Simulation summary

1. monoclinic C3Ge2Si4Sn3 [Cm]: LDA (remark: doubtful: it includes the strain energy of another functional's geometry) ΔH_f 0.5 eV/atom
2. (100)-oriented orthorhombic Al2As3Ga3P2 surface [Imm2], 4.0 Å film: GGA-PBE valence band maximum below the vacuum level 5.5 eV
3. (001)-oriented fcc zirconium surface, 6.7 Å film: MS2 (remark: doubtful: it includes the strain energy of another functional's geometry) γ_surf 1.6 J/m² [observed: Zr (α (hcp), P63/mmc): mean surface energy = 1.9 J/m²]
4. (101)-oriented tetragonal FeMn surface [P4/mmm], 4.0 Å film: GGA-PBEsol (remark: doubtful) mean NN distance 2.281 Å, film thickness t from the outermost nuclear positions 1.829 Å, minimum nearest-neighbour distance 2.273 Å
5. BiSbSe2Te, point defect I_Te in a sheet, 14.3% I: GGA-PBEsol (remark: doubtful) cell spin magnetic moment 0.129 μ_B, largest atomic spin magnetic moment 0.004 μ_B
6. (001)-oriented orthorhombic Co4Fe surface [Immm], 6.3 Å film: GGA-PBE mean NN distance 2.404 Å, film thickness t from the outermost nuclear positions 4.800 Å, minimum nearest-neighbour distance 2.400 Å
7. GaAl3P3As [Cm], neutral Al vacancy (next to 2 As and 2 P), under -1% of biaxial strain in the (001) plane (on the ordered crystal's own axes), 32-atom cell: GGA-PBEsol average outward relaxation of the first-neighbor shell around the defect -0.283 Å, greatest distance moved by any host atom 0.452 Å
8. tetragonal O4RuTi [P-42_1m]: SCAN (remark: doubtful: it includes the strain energy of another functional's geometry) ΔH_f -2.2 eV/atom
9. triclinic As3Ga4In2P2Sb [P1]: r²SCAN mean atomic volume 25 Å^3/atom
10. tetragonal Al5CoNi4 [P4/mmm]: SevenNet-0 (machine-learned potential) elastic stiffness c44 73.89 GPa, Poisson's ratio from the Hill-averaged bulk and shear moduli 0.380, longitudinal wave velocity of the polycrystalline aggregate 6.239 km/s, S-wave velocity of the polycrystalline material 2.741 km/s, θ_D^el 403.0 K
11. hexagonal Mg2O12PbS3 [P6_3/m]: GGA-PBE ΔH_f -1.8 eV/atom
12. TaNb2VC3 [R3m], neutral Nb vacancy (3-fold site), 28-atom cell, from the pure elements: r²SCAN defect formation energy 3.9 eV
13. hexagonal As3GaTi2 [P-6m2], neutral point defect Ti_Ga, 24-atom cell: GGA-PBEsol DOS within ~0.4 eV of E_F 0.709 states/eV per atom
14. 2H-stannic sulfide, 2D slab, 2 layers: LDA CBM depth below vacuum 5.4 eV [observed: SnS2 (P-3m1): electron affinity = 4.16 eV (single crystal, 300 K, slight surface contamination, possible band bending, XPS and IPES)]
15. Nb2CN [P3m1], Ta substituting for Nb (site 1 of 6), 16.7% Ta: GGA-PBE DOS within ~0.4 eV of E_F 0.398 states/eV per atom
16. (100)-oriented orthorhombic MgTe2Zn surface [Pmn2_1], 8.9 Å film: HSE calculated bandgap energy 3.1 eV
17. trigonal MgSSeZn [P3m1]: PBEsol+D3(BJ) calculated minimum vertical band gap 1.743 eV
18. monoclinic GeSi7 [Pm], point defect In_Ge (site 2 of 2), 1 in 4: GGA-PBEsol lattice parameter a 7.777 Å, cell length b 3.852 Å, lattice constant c 11.03 Å, doped-site bond distance d_avg, averaged over the 4 nearest neighbours 2.533 Å, volumetric strain based on volume per atom 1.423 %
19. rhombohedral Cd2SeTe3Zn2 [R3m]: Stillinger-Weber (force field) mean atomic volume 30 Å^3/atom
20. (100)-oriented tetragonal CaCu2Si2 surface [I4/mmm], 6.1 Å film: r²SCAN (remark: doubtful: it includes the strain energy of another functional's geometry) γ_surf 1.3 J/m²
21. Cl2Cu2P2W, point defect Nb_W in a sheet, 1 in 4: HSE calculated width of the largest electronic gap close to E_F 1.077 eV, calculated ε(lowest unoccupied) − ε(highest occupied) 1.077 eV, cell spin magnetic moment 1 μ_B, largest atomic spin magnetic moment 0.194 μ_B
22. KBBF (KBe2BO3F2) [R32], neutral Be vacancy, 36-atom cell, from the pure elements: SevenNet-0 (machine-learned potential) defect formation energy 9.3 eV
23. rhombohedral NiPtS2 [R3m], 2D slab, 2 layers: LDA (remark: doubtful) work function φ 5.4 eV
24. Nb2SSe3Ta2Te4, 2D slab: PBE+rVV10L (remark: doubtful) work function φ 5.1 eV
25. rhombohedral Ge3N8Si3 [R-3m]: revPBE harmonic mean of the directional hole effective masses 0.661 m_0
26. orthorhombic calcium metastannate (CaSnO3) [Pnma], (001) facet, 11.2 Å film: PET-OMat-S+D3(BJ) (machine-learned potential) γ_surf 1.5 J/m²
27. rhombohedral LiNaO6Ta2 [R3], point defect Hf_Ta (site 2 of 2), 1 in 8: GGA-PBEsol largest atomic spin magnetic moment 0.109 μ_B
28. PtNi3Si4 [Pmc21], Sn substituting for Si (site 2 of 4), 12.5% Sn: revPBE DOS within ~0.4 eV of E_F 0.291 states/eV per atom
29. cubic BaNbO3: GGA-PBEsol mean atomic volume 14 Å^3/atom [observed: volume = 13.18 Å³/atom (diffraction)]
30. CuGaGe2O6 [R3], Sb substituting for Ge (site 1 of 2), 1 in 8: LDA lattice parameter a 5.022 Å, lattice constant c 13.32 Å, doped-site bond distance d_avg, averaged over the 6 nearest neighbours 2.104 Å, volumetric strain based on volume per atom 3.595 %
31. (11-20)-oriented trigonal GaInSb2 surface [P3m1], 6.7 Å film: WC calculated minimum vertical band gap 0.931 eV [observed: bulk Ga0.5In0.5Sb (alloy, F-43m): band gap = 0.43 eV]
32. gallium monosulfide (GaS), point defect Bi_S in a sheet, 1 in 18: GGA-PBEsol largest atomic spin magnetic moment 0.203 μ_B